Simulation summary

GGA-PBEsol run on SrTiO3 in P4mm, no. 99, at 10 GPa (remark: without LO-TO splitting) finished: maximum zone-center phonon frequency (no LO-TO splitting) = 593 1/cm [measured: SrTiO3 (cubic perovskite, Pm-3m) at ambient pressure: highest zone-centre phonon = 546 cm⁻¹ (earlier experimental reports)]